DFT results

Q: What does HSE06 give for Ta2Ir5RuGe4 (tantalum iridium ruthenium germanide) (space group I4/mmm) ((001) in-plane biaxial strain of +2.4%)?
A: The density of states within about 0.4 eV of the Fermi level is 0.385 states/eV per atom and the mean in-plane stress, positive in tension is 9.343 GPa.

Task: estimate the PET-MAD-S 1.6 (machine-learned potential) result for BaNbP2 (barium niobium phosphide) (space group R-3m).
Answer: elastic constant C44 73.69 GPa, Poisson's ratio (Hill average) 0.236, longitudinal speed of sound in a polycrystal 5.472 km/s, transverse speed of sound in a polycrystal 3.218 km/s and elastic Debye temperature 375.7 K

Q: What does revTPSS give for TiCo2CuAlGa (space group Pmm2) (Pmm2 order with 50% unlike pairs)?
A: The density of states within about 0.4 eV of the Fermi level is 0.584 states/eV per atom.

Q: What does PBEsol give for Mg2HfPb intermetallic (space group P4/mmm)?
A: The volume is 21 Å³/atom.

Task: estimate the OFR2 result for BaSbAsO6 (space group P-31m).
Answer: hole mass (harmonic mean over directions) 3.755 m_e

Task: estimate the SevenNet-0 (machine-learned potential) result for SmPt2Zn2 intermetallic (space group P4/mmm) ((110) plane strained biaxially by +1.6%, remaining dimensions unchanged) (remark: doubtful: it relaxed to a cell whose proportions differ from the given one's by over 8%).
Answer: mean in-plane stress, positive in tension 4.315 GPa

Q: What does r2SCAN+rVV10 give for LiNbO3-type magnesium metatitanate (space group R3c)?
A: The volume is 10 Å³/atom.
Experimentally, MgTiO3 (R-3) has a volume of 10.26 Å³/atom (diffraction).

Task: estimate the PBEsol result for LiNi2As2 (lithium nickel arsenide) (space group I4/mmm).
Answer: computed band gap 0.0 eV